Calculated properties

According to MACE-MPA-0 (machine-learned potential), intermetallic PdAu₂Zn₂ in R3̄m (-1.5% biaxial strain parallel to (0001)) (remark: without LO-TO splitting) has a highest phonon wavenumber at q = 0 (without LO–TO splitting) of 168 1/cm.
At the DFT-HSE06 level, SrScAs (strontium scandium arsenide) in P4/nmm (remark: without LO-TO splitting) shows a highest phonon wavenumber at q = 0 (without LO–TO splitting) of 289 1/cm.
According to DFT-PBEsol, intermetallic RuCu₈ in I4/mmm (remark: without LO-TO splitting) has a highest phonon wavenumber at q = 0 (without LO–TO splitting) of 239 1/cm.
At the PET-MAD-S 1.6+D3(BJ) (machine-learned potential) level, Hg₂AsI₂ in P1̄ (remark: without LO-TO splitting) shows a highest phonon wavenumber at q = 0 (without LO–TO splitting) of 243 1/cm.
At the DFT-PBEsol level, Lu3C2 in P-3m1 (remark: without LO-TO splitting) shows a highest phonon wavenumber at q = 0 (without LO–TO splitting) of 540 1/cm.
According to optB88-vdW, MAX-phase Nb₂GeC (remark: without LO-TO splitting) has a highest phonon wavenumber at q = 0 (without LO–TO splitting) of 608 1/cm.
At the DFT-PBEsol level, Mg2In in Immm (remark: without LO-TO splitting) shows a highest phonon wavenumber at q = 0 (without LO–TO splitting) of 234 1/cm.
According to DFT-r2SCAN, Ba₆ZrO₈ (barium zirconium oxide) in Fm3̄m (remark: without LO-TO splitting) has a highest phonon wavenumber at q = 0 (without LO–TO splitting) of 543 1/cm.
At the DFT-PBEsol level, intermetallic Nb₄Cu₃ in P6/mmm (remark: without LO-TO splitting) shows a highest phonon wavenumber at q = 0 (without LO–TO splitting) of 294 1/cm.
According to MACE-MPA-0 (machine-learned potential), Sr₂LaFeO₆ (strontium lanthanum iron oxide) in Fm3̄m (remark: not the ground state; without LO-TO splitting) has a highest phonon wavenumber at q = 0 (without LO–TO splitting) of 606 1/cm.
At the DFT-r2SCAN level, Si₂CGe in P4̄m2 (uniaxially strained by -1.5% along [100]) (remark: without LO-TO splitting) shows a highest phonon wavenumber at q = 0 (without LO–TO splitting) of 671 1/cm.
According to DFT-HSE06, SiC in P3m1 (-1.5% biaxial strain parallel to (112̄0)) (remark: without LO-TO splitting) has a highest phonon wavenumber at q = 0 (without LO–TO splitting) of 990 1/cm. In experiments on unstrained SiC (3-layer polytype, F-43m), the highest zone-centre phonon is 795 cm⁻¹ (Raman).
At the DFT-r2SCAN level, palmierite-type Sr₃V₂O₈ (+3% (101̄0) biaxial strain, out-of-plane dimension fixed) (remark: without LO-TO splitting) shows a highest phonon wavenumber at q = 0 (without LO–TO splitting) of 868 1/cm.
At the DFT-PBEsol level, Zr₃SnH (zirconium tin hydride) in Pm3̄m (remark: without LO-TO splitting) shows a highest phonon wavenumber at q = 0 (without LO–TO splitting) of 951 1/cm.
At the DFT-PBEsol level, Si₄C₃Ge in I4̄2m (remark: without LO-TO splitting) shows a highest phonon wavenumber at q = 0 (without LO–TO splitting) of 736 1/cm.
At the DFT-HSE06 level, CaCo₂Si₂ (calcium cobalt silicide) in I4/mmm (remark: without LO-TO splitting) shows a highest phonon wavenumber at q = 0 (without LO–TO splitting) of 408 1/cm.
According to DFT-r2SCAN, Zn₄SeS₂Te in Cm (remark: without LO-TO splitting) has a highest phonon wavenumber at q = 0 (without LO–TO splitting) of 299 1/cm.
At the MACE-MPA-0 (machine-learned potential) level, SnPb₃Se₃Te in R3m (remark: without LO-TO splitting) shows a highest phonon wavenumber at q = 0 (without LO–TO splitting) of 143 1/cm.
According to DFT-r2SCAN, intermetallic NiCuSn₄ in P4/mmm (+2.4% shear deformation between [110] and [001]) (remark: without LO-TO splitting) has a highest phonon wavenumber at q = 0 (without LO–TO splitting) of 171 1/cm.
At the DFT-PBEsol level, intermetallic K₂NaBi in P6₃/mmc (-2% biaxial strain parallel to (0001)) (remark: without LO-TO splitting) shows a highest phonon wavenumber at q = 0 (without LO–TO splitting) of 159 1/cm.
According to DFT-r2SCAN, AlBiO3 in C2/m (+1% biaxial strain in the (001) plane) (remark: without LO-TO splitting) has a highest phonon wavenumber at q = 0 (without LO–TO splitting) of 655 1/cm.
At the DFT-r2SCAN level, Ag2CdGeS3Se in Cm (remark: without LO-TO splitting) shows a highest phonon wavenumber at q = 0 (without LO–TO splitting) of 366 1/cm.
According to PET-OMat-S (machine-learned potential), HfFeNiSi2 in I-4m2 (-2.4% uniaxial strain along [001], other dimensions held) (remark: without LO-TO splitting) has a highest phonon wavenumber at q = 0 (without LO–TO splitting) of 542 1/cm.
At the PET-MAD-S 1.6 (machine-learned potential) level, TaRuGe (tantalum ruthenium germanide) in P6̄m2 (remark: without LO-TO splitting) shows a highest phonon wavenumber at q = 0 (without LO–TO splitting) of 243 1/cm.